DFT results

Compound, Space group, System, Theory, Remark, Result, observed
Cd3Hg3S2Se4, "P3m1, #156", "P_{Se} center (site 2 of 4), sublattice concentration 1/12", PBE0, -, calculated widest gap near the Fermi level 0.393 eV; calculated gap between filled and empty levels 0.000 eV, -
Al2LaO6Y, "R32, #155", -, SCAN, -, calculated widest gap near the Fermi level 5.140 eV; calculated gap between filled and empty levels 5.140 eV, -
AlGaO3, "Cm, #8", "N_{O} center (next to 3 Ga), x_N = 16.7%", HSE06@PBE, doubtful, calculated widest gap near the Fermi level 1.774 eV, "AlGaO3 (alloy, R-3c): band gap = 6.45 eV (film, XPS energy-loss onset)"
thallium arsenic selenide, "R3m, #160", -, DFT (PBE), -, calculated widest gap near the Fermi level 0.929 eV; calculated gap between filled and empty levels 0.929 eV, band gap = 1.3 eV
M'-YTaO4, P2/c, "N substituting for O (3-fold site), 3.12% N", PBE0, doubtful, calculated widest gap near the Fermi level 3.331 eV, "YTaO4 (P2/c): optical gap = 5.1 eV (at an unstated temperature, from absorption and luminescence, on a powder)"
rubidium chloride, "Cmmm, #65", "Ba_{Rb} center, biaxial ε∥ = -1.2% on (110), 25% Ba", PBE+D3(BJ), -, calculated widest gap near the Fermi level 4.749 eV; calculated gap between filled and empty levels 0.000 eV, "undoped RbCl (NaCl type, Fm-3m): band gap = 8.2 eV"
wurtzite AlP, P63mc, "Zn substituting for Al, 1 in 18", vdW-DF, -, calculated widest gap near the Fermi level 2.114 eV; calculated gap between filled and empty levels 0.000 eV, "undoped AlP (F-43m): band gap = 2.45 eV (300 K, indirect absorption edge)"
MoSSe3W, "Cm, #8", "Sb_{S} center (next to 1 Mo and 2 W), sublattice concentration 1/4", rev-vdW-DF2, -, calculated widest gap near the Fermi level 0.613 eV; calculated gap between filled and empty levels 0.000 eV, -
cubic boron antimonide, -, "Cu_{i}^{0} center, 32 atoms per supercell", PBE+D3(BJ), -, calculated widest gap near the Fermi level 0.758 eV; calculated gap between filled and empty levels 0.000 eV, -
CdMnTe2, "Cm, #8", "V_{Te}^{0} center (next to 1 Cd and 3 Mn), 32 atoms per supercell", PBEsol0, -, calculated widest gap near the Fermi level 2.345 eV; calculated gap between filled and empty levels 2.345 eV; net spin moment of the cell 0.000 μB; largest spin moment on one atom 4.501 μB, "undoped CdMnTe2 (alloy, F-43m): band gap = 2.1 eV (293 K, optical absorption edge)"
Al2AsP, "Cm, #8", "Ge_{As} center (site 2 of 2), sublattice concentration 1/12", DFT (PBEsol), -, calculated widest gap near the Fermi level 1.004 eV; calculated gap between filled and empty levels 0.000 eV, -
Al2GaInN4, "Cm, #8", "Ga_{In}^{0} center (site 1 of 2), 32 atoms per supercell", B3LYP+D4, -, calculated widest gap near the Fermi level 3.613 eV; calculated gap between filled and empty levels 3.613 eV, -
Hf3O8Zr, "Amm2, #38", -, HSE06@PBE, -, calculated widest gap near the Fermi level 6.393 eV; calculated gap between filled and empty levels 6.393 eV, -
Al3AsP2, "Imm2, #44", -, DFT (PBEsol), -, calculated widest gap near the Fermi level 1.336 eV; calculated gap between filled and empty levels 1.336 eV, -
Bi2GeO5, Cmc21, -, hybrid DFT (HSE06), -, calculated widest gap near the Fermi level 3.760 eV; calculated gap between filled and empty levels 3.760 eV, "Bi2GeO5 (orthorhombic, Cmc21): optical gap = 3.35 eV (powder, nanostructure, from absorption edge near 370 nm, nanosheet microflowers, UV-vis diffuse reflectance)"
Ga4AlP5, Imm2, -, DFT (PBE), -, calculated widest gap near the Fermi level 1.630 eV; calculated gap between filled and empty levels 1.630 eV, -
Sb4STe5, P1, "neutral S-on-Te antisite (site 4 of 5), 30-atom cell", rSCAN, -, calculated widest gap near the Fermi level 0.397 eV; calculated gap between filled and empty levels 0.397 eV, -
LaYTa2O8, P2, "W substituting for Ta (site 1 of 2), 1 in 4", vdW-DF, -, calculated widest gap near the Fermi level 2.896 eV; calculated gap between filled and empty levels 0.446 eV, -
Ba3Zn3P2TeO14, P321, "As substituting for P, 1 in 4", HSE06@PBE, -, calculated widest gap near the Fermi level 4.539 eV; calculated gap between filled and empty levels 4.539 eV, -
Mo4S5Te3, "P3m1, #156", -, PBE0, -, calculated widest gap near the Fermi level 0.618 eV; calculated gap between filled and empty levels 0.618 eV, -
GaAl3O6, R3, "neutral O vacancy (site 1 of 2), 40-atom cell", PBE+D4, -, calculated widest gap near the Fermi level 3.723 eV; calculated gap between filled and empty levels 3.723 eV, "GaAl3O6 (alloy, R-3c): band gap = 7.88 eV (film, XPS energy-loss onset)"
AlInN2, "Cm, #8", -, DFT (PBE), -, calculated widest gap near the Fermi level 1.128 eV; calculated gap between filled and empty levels 1.128 eV, "Al0.5In0.5N (alloy, wurtzite, P63mc): optical gap = 2.56 eV (film, sputtered on sapphire, degenerate n-type 10^20-10^21 cm-3, Burstein-Moss shifted)"
Mg2GeSiO6, R3, -, DFT-LDA, -, calculated widest gap near the Fermi level 4.936 eV; calculated gap between filled and empty levels 4.936 eV, -
reidite (ZrSiO4), I41/a, -, DFT-LDA, -, calculated widest gap near the Fermi level 4.083 eV; calculated gap between filled and empty levels 4.083 eV, ZrSiO4 (I41/amd): band gap = 7.1 eV (estimate from synchrotron-excited luminescence spectra)
CdI2-type hafnium disulfide, -, +3% biaxial strain in the (0001) plane, HSE03, -, calculated widest gap near the Fermi level 1.573 eV; calculated gap between filled and empty levels 1.573 eV, unstrained HfS2 (P-3m1): band gap = 1.96 eV
Sc5In2N7, C2/m, -, HSE06+D3(BJ), -, calculated widest gap near the Fermi level 1.967 eV; calculated gap between filled and empty levels 1.967 eV, -
CaLa2O6Sn, "R-3, #148", "Sb_{Sn} center, sublattice concentration 1/4", DFT (PBE), -, calculated widest gap near the Fermi level 2.411 eV; calculated gap between filled and empty levels 0.000 eV, -
SiO2, C2, "Al substituting for Si (site 3 of 3), 1 in 8", r²SCAN0, -, calculated widest gap near the Fermi level 6.764 eV; calculated gap between filled and empty levels 1.154 eV; net spin moment of the cell 1 μB; largest spin moment on one atom 0.205 μB, undoped SiO2 (phase not stated): band gap = 9.0 eV (300 K)
Se4TiZr, -, isolated sheet, DFT (r2SCAN), -, calculated widest gap near the Fermi level 0.232 eV; calculated gap between filled and empty levels 0.232 eV, -
stibiocolumbite (NbO4Sb), -, -, DFT (PBEsol), -, calculated widest gap near the Fermi level 2.626 eV; calculated gap between filled and empty levels 2.626 eV, band gap = 3.12 eV (powder)
Al2N5Sc2Y, "R3m, #160", "V_{Sc}^{0} center (site 2 of 2), 40 atoms per supercell", BLYP, "doubtful: the moment doesn't fit the electron count, so bands are partly filled on this k-mesh", calculated widest gap near the Fermi level 0.373 eV; calculated gap between filled and empty levels 0.000 eV, -
HgSeTe2Zn2, "P3m1, #156", "V_{Zn}^{0} center (next to 3 Se and 1 Te), 24 atoms per supercell", revPBE, -, calculated widest gap near the Fermi level 0.976 eV; calculated gap between filled and empty levels 0.000 eV, -